Computed values

DFT-PBE predicts that fcc Ba has a volume of 64.5 Å³ per atom. Experimentally, Ba (Im-3m) has a volume of 62.50 Å³/atom (5 K, diffraction).

GFN1-xTB (tight binding) gives wurtzite BP (biaxial ε∥ = -1.2%, (11-20) plane) a volume of 11.7 Å³ per atom. When unstrained BP (F-43m) is measured, the volume is 11.77 Å³/atom (diffraction).

MACE-MPA-0 (machine-learned potential) gives TiP-type ZrAs a volume of 20.5 Å³ per atom. Measurements on it find a volume of 20.16 Å³/atom (diffraction).

PET-OMAD-S+D3(BJ) (machine-learned potential) gives tetragonal CaC2 (under 15 GPa) a volume of 12.6 Å³ per atom. Measurements on CaC2 (P-1) at ambient pressure find a volume of 16.32 Å³/atom (diffraction).

PBEsol+D3(BJ) gives CaMg2Sb2 in P-3m1 a volume of 26.5 Å³ per atom. As measured, it has a volume of 28.51 Å³/atom (diffraction).

PET-OMAD-S (machine-learned potential) gives α-Zr (under 3 GPa) a volume of 21.7 Å³ per atom. Experiment gives Zr (P63/mmc) at ambient pressure a volume of 23.28 Å³/atom (diffraction).

LAK predicts that Nb has a volume of 19.3 Å³ per atom. Experiment gives Nb (Im-3m) a volume of 18.56 Å³/atom (diffraction).

MACE-MPA-0 (machine-learned potential) predicts that MgCN2 in R-3m (biaxial ε∥ = +1.2%, (0001) plane) has a volume of 11.7 Å³ per atom.

PET-OMAD-S (machine-learned potential) gives beta-CsCl a volume of 40.9 Å³ per atom. Experiment gives it a volume of 43.24 Å³/atom (diffraction).

PBE+SOC predicts that bcc Rb has a volume of 73.9 Å³ per atom. In the lab, it shows a volume of 87.10 Å³/atom (5 K, diffraction).

Tersoff (force field) predicts that ordered Ge0.25Si0.75 in P-4m2 (biaxial ε∥ = -0.8%, (001) plane) has a volume of 20.5 Å³ per atom.

DFT (r2SCAN) predicts that hafnium tungsten vanadium carbide (HfWVC2) in R3m has a volume of 12.0 Å³ per atom.